Benchmark for GdVO4 (I41/amd)

Volume. Calculations give 14.25 Å³/atom with SevenNet-l3i5 (machine-learned potential), 13.63 Å³/atom with AM05, 14.29 Å³/atom with BEEF-vdW, 13.64 Å³/atom with PBEsol, at 300 K with vibrations, on the crystal relaxed again in that, 14.67 Å³/atom with vdW-DF2, 13.74 Å³/atom with PBE0, 14.38 Å³/atom with revPBE, 13.54 Å³/atom with DFT-PBEsol, 13.59 Å³/atom with r2SCAN0, 13.78 Å³/atom with optB86b-vdW, 13.74 Å³/atom with DFT-HSE06, 14.06 Å³/atom with DFT-PBE, 13.84 Å³/atom with r2SCAN, at 300 K with vibrations and 13.75 Å³/atom with DFT-r2SCAN. Measurements give 13.86 Å³/atom (293 K, diffraction) and 13.63 Å³/atom (diffraction).

Bulk modulus. Calculations give 106 GPa with RPBE, 114 GPa with BEEF-vdW, 130 GPa with DFT-HSE06, 132 GPa with DFT-PBEsol, 134 GPa with DFT-r2SCAN, 145 GPa with DFT (LDA), 129 GPa with rVV10, 109 GPa with revPBE, 129 GPa with r2SCAN, Reuss's bound at 300 K, 131 GPa with PBE0, 137 GPa with r2SCAN+D4, 106 GPa with revPBE, Reuss's bound, as under hydrostatic pressure, 141 GPa with HSE06+D3 and 119 GPa with DFT-PBE. Measurements give 114.6 GPa (powder, ultrasonic measurements).

Density. Calculations give 5.48 g/cm³ with r2SCAN+U, 5.349 g/cm³ with DFT-PBE, 5.562 g/cm³ with DFT-PBEsol, 5.48 g/cm³ with DFT-HSE06, 5.53 g/cm³ with r2SCAN+rVV10 and 5.48 g/cm³ with DFT-r2SCAN. Measurements give 5.47 g/cm³ (single crystal) and 5.48 g/cm³ (zircon, single crystal).

Highest zone-center phonon (calculated without LO-TO splitting). Calculations give 904.8 cm⁻¹ with DFT-r2SCAN, 889.4 cm⁻¹ with DFT-PBEsol, 849.4 cm⁻¹ with SevenNet-l3i5 (machine-learned potential), 888 cm⁻¹ with PBEsol+U, 931.1 cm⁻¹ with PBE0, 904 cm⁻¹ with r2SCAN+U and 929.3 cm⁻¹ with DFT-HSE06. In the lab it is 884 cm⁻¹ (Raman).

Néel temperature. Calculations give 3.4 K with DFT-r2SCAN. Measurements give 2.5 K (zircon, magnetic measurements), 2.49 K, 2.4 K (zircon type) and 2.427 K (from critical power-law fit, magnetoelectric susceptibility).

Lattice constant a. Calculations give 7.222 Å with DFT-HSE06, 7.22 Å with PBE0, 7.214 Å with DFT-r2SCAN, 7.217 Å with revPBE+D3, 7.28 Å with DFT-PBE, 7.217 Å with PBE+D3, 7.342 Å with revPBE, 7.187 Å with DFT-PBEsol, 7.261 Å with rVV10, 7.272 Å with B3LYP, 7.11 Å with DFT (LDA), 7.219 Å with optB86b-vdW, 7.208 Å with AM05 and 7.186 Å with r2SCAN+rVV10. In the lab it is 7.223 Å (293 K, diffraction), 7.218 Å (zircon, X-ray powder diffraction), 7.199 Å (powder) and 7.21 Å (298 K, powder XRD).